Simulation summary

Q: What does GGA-PBE give for B2Mn in P6/mmm, hexagonal?
A: The density of states within about 0.4 eV of the Fermi energy is 0.252 states/eV per atom and the maximum local spin moment is 2.254 μ_B.
Experimentally, it has an ordered moment of 2.6 μB (for Mn, by neutron diffraction).

Task: estimate the GGA-PBEsol result for HfNbO8TiZr in Pm, monoclinic (remark: doubtful).
Answer: density of states within about 0.4 eV of the Fermi energy 0.274 states/eV per atom and electron spin polarization in an energy window around EF 70.93 %

Q: What does RPBE give for Ti3Co3GeSi2 in P31m (remark: doubtful: the average over energy may be far from the value at the Fermi level itself, and can even change the other way)?
A: The density of states within about 0.4 eV of the Fermi energy is 0.705 states/eV per atom.

Task: estimate the DFT-LDA result for BiCl4 in Cmmm, orthorhombic (remark: doubtful: it relaxed to a cell whose proportions differ from the given one's by over 8%).
Answer: density of states within about 0.4 eV of the Fermi energy 0.277 states/eV per atom

Task: estimate the DFT-LDA result for CdLi4Mg3 in R-3m, rhombohedral.
Answer: density of states within about 0.4 eV of the Fermi energy 0.370 states/eV per atom, shear modulus (VRH average) 19.18 GPa, aggregate Young's modulus Y (VRH) 47.97 GPa, elastic tensor component C11 69.14 GPa, elastic tensor component C12 16.30 GPa and elastic tensor component C13 10.67 GPa

Q: What does GFN1-xTB (tight binding) give for a neutral missing Se atom (site 3 of 4) in Mo3Se8Ta in P-6m2, hexagonal (36-site supercell)?
A: The density of states within about 0.4 eV of the Fermi energy is 0.330 states/eV per atom.

Task: estimate the GGA-PBEsol result for a neutral missing Pd atom in AuCu3-type MgPd3 (32-site supercell) (remark: doubtful).
Answer: density of states within about 0.4 eV of the Fermi energy 0.796 states/eV per atom

Q: What does DFT-LDA give for a neutral Cd vacancy in CdSnPAs in R3m (28-atom cell)?
A: The density of states within about 0.4 eV of the Fermi energy is 0.293 states/eV per atom.

Task: estimate the vdW-DF-C09 result for PdRuSi in P-62m, hexagonal.
Answer: density of states within about 0.4 eV of the Fermi energy 0.811 states/eV per atom, electron spin polarization in an energy window around EF -0.69 % and maximum local spin moment 0.064 μ_B

Task: estimate the GGA-PBE result for a Zn dopant on a Tl site in InLa2Li4Tl in R-3m, rhombohedral (sublattice concentration 1/4).
Answer: density of states within about 0.4 eV of the Fermi energy 0.460 states/eV per atom

Task: estimate the r²SCAN result for NiRuSi2Zr in I-4m2, tetragonal.
Answer: density of states within about 0.4 eV of the Fermi energy 0.448 states/eV per atom

Q: What does r²SCAN give for NiPtSi in P-62m, hexagonal?
A: The density of states within about 0.4 eV of the Fermi energy is 0.245 states/eV per atom.

Task: estimate the GGA-PBEsol result for beta′-AgMg.
Answer: density of states within about 0.4 eV of the Fermi energy 0.281 states/eV per atom, shear modulus (VRH average) 31.63 GPa, aggregate Young's modulus Y (VRH) 82.96 GPa, elastic tensor component C11 90.79 GPa, elastic tensor component C12 64.54 GPa and elastic tensor component C44 56.20 GPa
In experiments on AgMg (Pm-3m), the C11 is 83.8 GPa (single crystal, 300 K, ultrasonic pulse-echo), the C12 is 56 GPa (B2, single crystal, 298 K) and the C44 is 48 GPa (B2, single crystal, 298 K).

Task: estimate the r²SCAN result for a Cd dopant on an Al site (next to 8 Al, 2 Ti and 2 W) in Al6TiW in C2/m, monoclinic (sublattice concentration 1/18).
Answer: density of states within about 0.4 eV of the Fermi energy 0.260 states/eV per atom

Task: estimate the vdW-DF-cx result for a Pt dopant on a Cu site in C11b CuHf2 ((001)-oriented, in-plane biaxial strain of -0.8%, 1 of 9 sites doped).
Answer: density of states within about 0.4 eV of the Fermi energy 0.556 states/eV per atom

Q: What does GGA-PBE give for a two-dimensional structure of NbS4W?
A: The density of states within about 0.4 eV of the Fermi energy is 0.435 states/eV per atom.

Task: estimate the rSCAN result for Ge3Pd4Pt2 in Amm2, orthorhombic.
Answer: density of states within about 0.4 eV of the Fermi energy 0.225 states/eV per atom

Q: What does r²SCAN give for NV in P6_3/mmc, hexagonal?
A: The density of states within about 0.4 eV of the Fermi energy is 0.502 states/eV per atom.

Q: What does r²SCAN+rVV10 give for the (100) surface of IrPtSi2 in Pmn21 (5.3 Å film)?
A: The density of states within about 0.4 eV of the Fermi energy is 0.399 states/eV per atom.

Task: estimate the rev-vdW-DF2 result for TaSn2Se6 in P-3m1.
Answer: density of states within about 0.4 eV of the Fermi energy 0.256 states/eV per atom

Q: What does WC give for diamond-cubic Ge in Fd-3m, cubic?
A: The density of states within about 0.4 eV of the Fermi energy is 0.042 states/eV per atom.

Task: estimate the r²SCAN result for a neutral N vacancy (next to 1 Mo and 3 W) in WMoN2 in P3m1 (36-atom cell).
Answer: density of states within about 0.4 eV of the Fermi energy 0.645 states/eV per atom

Q: What does r²SCAN give for a neutral missing W atom (next to 8 Mo) in Mo3W4 in I4/mmm, tetragonal (35-site supercell)?
A: The density of states within about 0.4 eV of the Fermi energy is 0.519 states/eV per atom.

Q: What does GGA-PBEsol give for a neutral missing Si atom in FeB-type SiTi (32-site supercell)?
A: The density of states within about 0.4 eV of the Fermi energy is 0.571 states/eV per atom.